DFT results

Experimentally, CuS2 (Pa-3) has an electron–phonon coupling constant of 0.47 (by McMillan's formula, from Tc and the Debye temperature). linear response in r²SCAN gives pyrite-type CuS2 an electron-phonon coupling λ of 0.51.